Simulation summary

crystal, space group, system, theory, result, experiment
CaAlSiH, No. 156, -3% biaxial strain in the (0001) plane, GLLB-SC, calculated band gap Eg 1.26 eV, -
TaMo2, P-3m1, -, PET-OMat-S (machine-learned potential), second-order elastic constant C44 98.94 GPa; ν (Hill average) 0.333; longitudinal sound velocity vl (polycrystalline) 5.275 km s⁻¹; polycrystalline shear wave velocity 2.641 km s⁻¹; θD from the mean sound velocity 346.4 K, -
rock-salt LiCl, Fm-3m, +1.5% biaxial strain in the (110) plane, DFT-LDA, average volume per atom 15.7 Å³/atom, unstrained LiCl (Fm-3m): volume 17.00 Å³/atom (diffraction)
ZnO, -, "+2% biaxial strain in the (0001) plane, other dimensions held", DFT (PBEsol), conduction-band effective mass 0.13 m_e, unstrained ZnO (P63mc): electron mass 0.24 m_e (298 K)
hcp Hf, -, +1% biaxial strain in the (0001) plane, DFT (PBEsol), basal-plane resistivity due to electron-phonon scattering at room temperature 30.56 μΩ·cm; c-axis ρe-ph at room temperature 29.16 μΩ·cm; dimensionless electron–phonon coupling λel-ph 0.424; electron mean free path at room temperature 4.952 nm, "unstrained Hf (P63/mmc): electron–phonon coupling constant 0.34 (empirical, from tunnelling, Tc and specific heat); unstrained Hf (hexagonal, P63/mmc): resistivity 32 μΩ cm (single crystal, in the basal plane, 273 K), resistivity 32.7 μΩ cm (single crystal, along c, 273 K)"
Nb2TiC3, No. 164, -, vdW-DF2, E_f -0.74 eV atom⁻¹, -
SiGe7, No. 215, -, Tersoff (force field), enthalpy of mixing ΔH_mix with respect to pure Fd-3m germanium and Fd-3m silicon 3.595 meV atom⁻¹, -
Li4BrCl3, No. 221, -, DFT (PBE), incompressibility 30 GPa, -